Q: What does DFT-PBEsol give for Ta5VC6 [P-3m1, no. 164]?
A: The K0 is 337 GPa.

Q: What does optB88-vdW give for Mo5Ru3 [Cmmm]?
A: The density of states within about 0.2 eV of the Fermi energy is 1.068 states/eV per atom.

Q: What does r2SCAN+rVV10 give for Au3Al [Immm, no. 71]?
A: The density of states within about 0.2 eV of the Fermi energy is 0.217 states/eV per atom and the Fermi-surface average of vF is 10.31 10⁵ m/s.

Task: estimate the PET-OMat-S (machine-learned potential) result for Ir3Rh [Pm-3m, no. 221].
Answer: cell volume per atom 14 Å³ per atom

Q: What does DFT (LDA) give for HfPdCuIn [F-43m, no. 216]?
A: The lowest Γ-point phonon frequency excluding acoustic modes (imaginary reported as negative) is 117.7 1/cm.

Task: estimate the DFT (LDA) result for PtGaSi [F-43m, no. 216].
Answer: density of states within about 0.2 eV of the Fermi energy 0.334 states/eV per atom and Fermi-surface average of vF 9.265 10⁵ m/s

Q: What does AM05 give for Ti2NiAg [P4/mmm, no. 123] (remark: doubtful: it includes the strain energy of another functional's geometry)?
A: The E_f is -0.2 eV per atom.

Task: estimate the DFT-r2SCAN result for InAlB2Sb3P [Pmm2, no. 25].
Answer: cell volume per atom 23 Å³ per atom

Q: What does r2SCAN+rVV10 give for Sc7InN8 [Cmmm]?
A: The hole effective mass (harmonic mean over directions) is 0.408 m₀.

Task: estimate the DFT (LDA) result for Rb2SeCl4I2 [I4/m, no. 87].
Answer: calculated direct gap Eg,dir 1.785 eV

When Sc2O3 (Ia-3) is measured, the volume is 11.89 Å³/atom (296 K, diffraction).
Task: estimate the DFT-HSE06 result for Sc2O3 [Pbcn, no. 60].
Answer: cell volume per atom 11 Å³ per atom

Q: What does PET-MAD-S 1.6 (machine-learned potential) give for FrCsAgTlCl6 [F-43m, no. 216]?
A: The E_f is -1.5 eV per atom.

Q: What does MS2 give for Sr2YSbO6 [C2/m] (on the lattice of Sr2ScSbO6)?
A: The calculated direct gap Eg,dir is 5.178 eV.

Experimentally, unstrained PtS (P42/mmc) has an optical gap of 0.8 eV (300 K, direct).
Task: estimate the DFT-HSE06 result for PtS [P4_2/m, no. 84] ([110] axis strained uniaxially by -3%).
Answer: calculated electronic band gap 1.1 eV

Task: estimate the DFT-HSE06 result for Na2SnCl5F [Cm, no. 8] (remark: doubtful: the cell and its end members may not have kept one structure).
Answer: energy of mixing ΔE_mix (reference states: Na2SnF6 and Na2SnCl6, both in space group P-31m) 8.912 meV/atom

Task: estimate the DFT-r2SCAN result for CdSiPBi [I2_12_12_1, no. 24] ([010] axis strained uniaxially by +2.4%).
Answer: longest Cd bond length in the first coordination shell 2.858 Å and average transverse strain -0.868 %

Q: What does DFT-HSE06 give for Ge3Si11 [R3m, no. 160] ([1-100] axis strained uniaxially by +0.8%)?
A: The calculated electronic band gap is 1.1 eV.

Task: estimate the DFT-PBEsol result for ordered Cd0.75Hg0.25F2 [Pm, no. 6].
Answer: calculated electronic band gap 2.0 eV

Q: What does DFT-PBEsol give for Al6N2P3As [P3m1, no. 156]?
A: The K0 is 99 GPa.

Q: What does DFT-PBEsol give for TeS2 [P4_12_12, no. 92]?
A: The cell volume per atom is 25 Å³ per atom.

Q: What does DFT-r2SCAN give for LiLuC2O6 [R-3, no. 148] (uniaxial strain ∥ [0001]: +2.4%, transverse dimensions constant)?
A: The average nearest-neighbor distance is 1.473 Å, the shortest bond length from Li to its first coordination sphere is 2.207 Å and the longest Li bond length in the first coordination shell is 2.207 Å.

Q: What does SCAN+rVV10 give for Ga2Al5P4Sb3 [R3m, no. 160] (under biaxial strain of +4.5% in the (11-20) plane, other dimensions fixed)?
A: The calculated electronic band gap is 0.0 eV.

Q: What does PET-OMAD-S (machine-learned potential) give for Y2In2AlN5 [R-3m, no. 166]?
A: The lowest Γ-point phonon frequency excluding acoustic modes (imaginary reported as negative) is 74.36 1/cm.

Q: What does DFT-HSE06 give for TiOsIn2 [F-43m, no. 216]?
A: The calculated electronic band gap is 0.2 eV.

Q: What does MACE-MPA-0 (machine-learned potential) give for CdHg2ZnTe2S2 [Cm, no. 8]?
A: The transverse wave speed cT in a polycrystalline solid is 1.527 km s⁻¹ and the elastic Debye temperature θD is 164.5 K.

Task: estimate the DFT-r2SCAN result for Cs2MgC2O6 [R-3m, no. 166].
Answer: effective mass of electrons 0.88 m₀

Task: estimate the DFT-r2SCAN result for BaCuSn2 [R-3m, no. 166].
Answer: cell volume per atom 28 Å³ per atom

Q: What does DFT-r2SCAN give for HfAl5 [Cmmm, no. 65]?
A: The cell length a is 4.023 Å, the length of lattice vector b is 12.58 Å, the unit-cell edge length c is 3.951 Å, the D_calc is 5.205 g/cm3, the average nearest-neighbor distance is 2.820 Å and the shortest bond length from Hf to its first coordination sphere is 2.819 Å.

Q: What does DFT-r2SCAN give for SrLa2SnO6 [R3, no. 146]?
A: The lowest Γ-point phonon frequency excluding acoustic modes (imaginary reported as negative) is 106.3 1/cm.

Q: What does DFT-r2SCAN give for ZrPd2O6 [P-31m, no. 162] ([1-100] axis strained uniaxially by -0.5%)?
A: The E_strain is 0.191 meV/atom and the axial stress under uniaxial loading (tensile positive) is -1.082 GPa.

Q: What does DFT (LDA) give for YCuOTe [P4/nmm, no. 129]?
A: The lowest Γ-point phonon frequency excluding acoustic modes (imaginary reported as negative) is 59.79 1/cm.

Task: estimate the PET-OMat-S (machine-learned potential) result for BaSrPdZn [R3m, no. 160].
Answer: lowest Γ-point phonon frequency excluding acoustic modes (imaginary reported as negative) 58.29 1/cm